In experiments on O4TaY (phase not stated), the optical gap is 5.2 eV (luminescence excitation spectrum). Calculations on O4TaY (#4) with LAK yield a calculated bandgap of 3.80 eV.
When bulk Zr (ω, P6/mmm) is measured, the band gap is 0 eV (a metal, no gap). With rVV10, we obtain for the (0001) surface of omega-Zr (P6/mmm) (11.4 Å film) a calculated bandgap of 0.00 eV.
When As3Ga4P (alloy, F-43m) is measured, the band gap is 1.72 eV (film, photoluminescence). Calculations on an As3Ga4P(010) slab (#8) (4.0 Å thick film) with HSE06@PBE yield a calculated bandgap of 2.26 eV.
Calculations on GaBAl2N4 (Pm) with GW (G0W0@PBE) yield a calculated bandgap of 5.25 eV.
With RPBE, we obtain for Cd3S2Se (#119) a calculated bandgap of 0.96 eV.
With optB88-vdW, we obtain for the (110) surface of PtNiZn2 (Pmmm) (10.7 Å film) a calculated bandgap of 0.00 eV.
With PBEsol0, we obtain for NaO (#189) a calculated bandgap of 4.61 eV.
Calculations on PbCdS2 (R-3m) with HSE06@PBE yield a calculated bandgap of 1.35 eV.
Calculations on CGe2OS (#9) with r2SCAN0 yield a calculated bandgap of 3.42 eV.
Experimentally, S2W (R3m) has an optical gap of 2.0 eV (nanostructure, 1 layer, 295 K, photoluminescence). With PBE0@PBE, we obtain for a freestanding sheet of 3R-S2W (2-layer) a calculated bandgap of 2.57 eV.
Experimentally, bulk NiAl (CsCl structure, Pm-3m) has a band gap of 0 eV (metallic, no gap). With DFT (r2SCAN), we obtain for the (001) surface of NiAl (P213) (11.6 Å film) a calculated bandgap of 0.00 eV.
As measured, Si2Ti (Fddd) has a band gap of 0 eV (face-centred orthorhombic, a metal, no gap). Calculations on C54 Si2Ti (#70) with optB88-vdW yield a calculated bandgap of 0.00 eV.